First-principles data

Q: What does PET-OMat-S (machine-learned potential) give for ZrSiC₂ (P3m1) (remark: without LO-TO splitting)?
A: The highest-frequency Γ mode without LO–TO splitting is 793 cm^-1.

Q: What does PET-OMat-S (machine-learned potential) give for ordered ZnSe₀.₅Te₀.₅ (P3m1) (under biaxial strain of +1.5% in the (112̄0) plane) (remark: without LO-TO splitting)?
A: The highest-frequency Γ mode without LO–TO splitting is 186 cm^-1.

Q: What does SevenNet-l3i5+D3(BJ) (machine-learned potential) give for AgNaHI (P4mm) (remark: without LO-TO splitting)?
A: The highest-frequency Γ mode without LO–TO splitting is 593 cm^-1.

Task: estimate the PET-OMAD-S (machine-learned potential) result for In₂GaN₃ (P3̄m1) (under biaxial strain of +1.5% in the (101̄0) plane) (remark: without LO-TO splitting).
Answer: highest-frequency Γ mode without LO–TO splitting 525 cm^-1

Q: What does SCAN give for alpha-GeTe (R3m) (remark: without LO-TO splitting)?
A: The highest-frequency Γ mode without LO–TO splitting is 127 cm^-1.
In the lab, it shows a highest zone-centre phonon of 127 cm⁻¹ (rhombohedral ferroelectric, Raman scattering).

Task: estimate the PET-OMAD-S+D3(BJ) (machine-learned potential) result for In3GaS4 (P3m1) (remark: without LO-TO splitting).
Answer: highest-frequency Γ mode without LO–TO splitting 321 cm^-1

Task: estimate the PET-OMAD-S (machine-learned potential) result for Mg2YCSb (P4/mmm) (remark: without LO-TO splitting).
Answer: highest-frequency Γ mode without LO–TO splitting 519 cm^-1

Q: What does r²SCAN give for vacancy-ordered double perovskite cesium hexabromoplatinate (remark: without LO-TO splitting)?
A: The highest-frequency Γ mode without LO–TO splitting is 225 cm^-1.

Task: estimate the GGA-PBE result for hcp cadmium (P6₃/mmc) (remark: without LO-TO splitting).
Answer: highest-frequency Γ mode without LO–TO splitting 81 cm^-1

Task: estimate the GGA-PBEsol result for ordered In₀.₅Al₀.₅N (I4̄2d) (under biaxial strain of +1.2% in the (001) plane) (remark: without LO-TO splitting).
Answer: highest-frequency Γ mode without LO–TO splitting 686 cm^-1

Q: What does SevenNet-l3i5 (machine-learned potential) give for Ta₃S₄ (P6₃/m) (remark: without LO-TO splitting)?
A: The highest-frequency Γ mode without LO–TO splitting is 371 cm^-1.

Q: What does DFT-LDA give for rock-salt ZrN (Fm-3m) (remark: without LO-TO splitting)?
A: The highest-frequency Γ mode without LO–TO splitting is 513 cm^-1.

Task: estimate the MACE-MPA-0+D3(BJ) (machine-learned potential) result for Li₂TaPO₆ (R3̄) (remark: without LO-TO splitting).
Answer: highest-frequency Γ mode without LO–TO splitting 878 cm^-1

Q: What does PET-MAD-S 1.6 (machine-learned potential) give for epsilon-iron monosilicide (P2₁3) (under biaxial strain of +2% in the (111) plane) (remark: without LO-TO splitting)?
A: The highest-frequency Γ mode without LO–TO splitting is 460 cm^-1.
Experimentally, unstrained FeSi (cubic B20, P213) has a highest zone-centre phonon of 436 cm⁻¹ (Raman scattering).

Q: What does GGA-PBEsol give for TiSiC₂ (P6₃mc) (at the lattice parameters of HfSiC₂) (remark: without LO-TO splitting)?
A: The highest-frequency Γ mode without LO–TO splitting is 699 cm^-1.

Q: What does GGA-PBEsol give for lanthanum lutetium oxide (LaLuO₃) (P3m1) (ε = +1.5% along [112̄0], all other strain components zero) (remark: without LO-TO splitting)?
A: The highest-frequency Γ mode without LO–TO splitting is 525 cm^-1.